DFT results

[r2SCAN+rVV10] Ag3Hg2In3Te8 (silver mercury indium telluride) in P-4: calculated maximum gap around the Fermi energy = 0.208 eV, calculated ε(lowest unoccupied) − ε(highest occupied) = 0.208 eV
[TPSSh] SrLa2ZrO6 (strontium lanthanum zirconium oxide) in R3: calculated maximum gap around the Fermi energy = 5.263 eV, calculated ε(lowest unoccupied) − ε(highest occupied) = 5.263 eV
[HSEsol] Ag1 Ge1 Rh1 S4 in Imma: calculated maximum gap around the Fermi energy = 1.567 eV, calculated ε(lowest unoccupied) − ε(highest occupied) = 1.567 eV
[DFT-HSE06] Mg3CdTe4 in P-4m2, As substituting for Te (next to 2 Cd and 2 Mg), 1 in 16: calculated maximum gap around the Fermi energy = 2.393 eV, calculated ε(lowest unoccupied) − ε(highest occupied) = 0.000 eV; vs observed: Mg3CdTe4 (alloy, F-43m): band gap = 2.8 eV (film)
[DFT-HSE06] Ag2InGaO4 (silver indium gallium oxide) in P-3m1: calculated maximum gap around the Fermi energy = 1.781 eV, calculated ε(lowest unoccupied) − ε(highest occupied) = 1.781 eV
[mBJ] MgO in Fm-3m, Ga substituting for Mg, 1 in 16: calculated maximum gap around the Fermi energy = 4.666 eV, calculated ε(lowest unoccupied) − ε(highest occupied) = 0.405 eV; vs observed: undoped MgO (Fm-3m): band gap = 7.8 eV
[DFT-HSE06] ordered Ga0.5Al0.5Sb in P-4m2, Hg at the Ga position (HgGa) (site 1 of 2), on 1 of 6 sublattice sites: calculated maximum gap around the Fermi energy = 0.926 eV, calculated ε(lowest unoccupied) − ε(highest occupied) = 0.000 eV
[DFT-HSE06] Na5Co2S4Br in I4mm, neutral Na vacancy (14-fold site), 36-atom cell (remark: doubtful): calculated maximum gap around the Fermi energy = 1.637 eV
[AM05] NaScS2 in R-3m: calculated maximum gap around the Fermi energy = 1.621 eV, calculated ε(lowest unoccupied) − ε(highest occupied) = 1.621 eV
[HSE06+D3(BJ)] copper metasilicate in Pmma (remark: not the ground state; doubtful): calculated maximum gap around the Fermi energy = 3.820 eV; vs observed: CuSiO3 (dehydrated dioptase, R-3): band gap = 3.52 eV (powder, 300 K, UV-VIS reflectance)
[DFT-HSE06] zircon-type gadolinium vanadate, Si at the O position (Si_O), on 1 of 24 sublattice sites (remark: doubtful): calculated maximum gap around the Fermi energy = 1.401 eV
[HISS] chalcopyrite AgInS2 in I-42d, Tl substituting for In, 1 in 8: calculated maximum gap around the Fermi energy = 1.718 eV, calculated ε(lowest unoccupied) − ε(highest occupied) = 1.718 eV; vs observed: undoped AgInS2 (chalcopyrite, I-42d): band gap = 1.9 eV
[DFT-PBEsol] Sc5AgSe8 (scandium silver selenide) in I-4m2, Al at the Sc position (AlSc) (4-fold site), on 1 of 10 sublattice sites: calculated maximum gap around the Fermi energy = 0.696 eV, calculated ε(lowest unoccupied) − ε(highest occupied) = 0.696 eV
[DFT-PBEsol] zirconium germanate in C2/c, Sn at the Zr position (SnZr), on 1 of 4 sublattice sites (remark: doubtful: it relaxed to a cell whose proportions differ from the given one's by over 8%): calculated maximum gap around the Fermi energy = 2.923 eV, calculated ε(lowest unoccupied) − ε(highest occupied) = 2.923 eV
[DFT-r2SCAN] Mg2Y3CrS8 (magnesium yttrium chromium sulfide) in R-3m, As at the S position (AsS) (next to 1 Mg and 3 Y), on 1 of 16 sublattice sites (remark: doubtful): calculated maximum gap around the Fermi energy = 0.319 eV
[DFT-PBEsol] Pb7 S2 Se2 Te3 in P-1, neutral vacancy on the Pb sublattice (VPb) (next to 2 Se and 4 Te), 28-atom supercell: calculated maximum gap around the Fermi energy = 0.571 eV, calculated ε(lowest unoccupied) − ε(highest occupied) = 0.000 eV
[DFT-HSE06] Al2 As1 In2 Sb3 in C2, Pb at the In position (PbIn), on 1 of 8 sublattice sites: calculated maximum gap around the Fermi energy = 0.325 eV, calculated ε(lowest unoccupied) − ε(highest occupied) = 0.000 eV
[DFT-HSE06] AuInCr4S8 (gold indium chromium sulfide) in F-43m, neutral interstitial Cr (Cr_i), 28-atom supercell (remark: doubtful: the moment doesn't fit the electron count, so bands are partly filled on this k-mesh): calculated maximum gap around the Fermi energy = 0.333 eV, calculated ε(lowest unoccupied) − ε(highest occupied) = 0.000 eV, M_tot per cell = 29.5 μB, largest atomic spin magnetic moment = 3.847 μB
[evGW0@r2SCAN] ordered AlP0.5Sb0.5 in Cm, As at the Sb position (AsSb) (site 1 of 3), 16.7% As substitution: calculated maximum gap around the Fermi energy = 1.520 eV, calculated ε(lowest unoccupied) − ε(highest occupied) = 1.520 eV
[DFT-HSE06] Ba2TiSnO6 (barium titanium tin oxide) in Pmm2: calculated maximum gap around the Fermi energy = 3.746 eV, calculated ε(lowest unoccupied) − ε(highest occupied) = 3.746 eV
[DFT-HSE06] Ag2SiTe3 in Cm: calculated maximum gap around the Fermi energy = 1.298 eV, calculated ε(lowest unoccupied) − ε(highest occupied) = 1.298 eV
[DFT-HSE06] Al4 As1 In3 P6 in Cm, B at the Al position (BAl) (site 3 of 4), on 1 of 12 sublattice sites: calculated maximum gap around the Fermi energy = 2.042 eV, calculated ε(lowest unoccupied) − ε(highest occupied) = 2.042 eV
[r2SCAN0+SOC] high-temperature barium metasilicate: calculated maximum gap around the Fermi energy = 7.405 eV, calculated ε(lowest unoccupied) − ε(highest occupied) = 7.405 eV
[DD-PBE0] magnesium metasilicate post-perovskite: calculated maximum gap around the Fermi energy = 8.567 eV, calculated ε(lowest unoccupied) − ε(highest occupied) = 8.567 eV; vs observed: MgSiO3 (enstatite, Pbca): band gap = 8.8 eV (300 K, normal-incidence specular reflectance)
[r2SCAN+D3(BJ)] Cs2Sr2AsBi in P4mm, neutral As interstitial, 24-atom cell (remark: doubtful): calculated maximum gap around the Fermi energy = 0.985 eV
[DFT-PBEsol] Br2 S2 Zr1, free-standing 2D crystal: calculated maximum gap around the Fermi energy = 1.553 eV, calculated ε(lowest unoccupied) − ε(highest occupied) = 1.553 eV
[DFT-HSE06] MgZn2Te3 in P21, Sb substituting for Mg, 1 in 4 (remark: doubtful): calculated maximum gap around the Fermi energy = 0.515 eV
[HISS+SOC] Ca1 O8 Te1 Zr2 in Cmmm, Ba at the Ca position (BaCa), on 1 of 4 sublattice sites: calculated maximum gap around the Fermi energy = 4.832 eV, calculated ε(lowest unoccupied) − ε(highest occupied) = 4.832 eV
[PBEsol+U] Cu1 N2 P1 in I-42d, As at the N position (AsN), on 1 of 20 sublattice sites: calculated maximum gap around the Fermi energy = 1.583 eV, calculated ε(lowest unoccupied) − ε(highest occupied) = 1.583 eV
[PBE0] ZnTa2N4 (zinc tantalum nitride) in Fd-3m: calculated maximum gap around the Fermi energy = 1.776 eV, calculated ε(lowest unoccupied) − ε(highest occupied) = 1.776 eV
[DFT-r2SCAN] Br2 I2 Pt1 in P-1, neutral antisite I on the Br sublattice (IBr) (site 1 of 2), 30-atom supercell: calculated maximum gap around the Fermi energy = 0.959 eV, calculated ε(lowest unoccupied) − ε(highest occupied) = 0.959 eV
[DFT-r2SCAN] BaPbSn2O6 (barium lead tin oxide) in Pmm2, neutral antisite Ba on the Pb sublattice (BaPb), 40-atom supercell: calculated maximum gap around the Fermi energy = 1.786 eV, calculated ε(lowest unoccupied) − ε(highest occupied) = 1.786 eV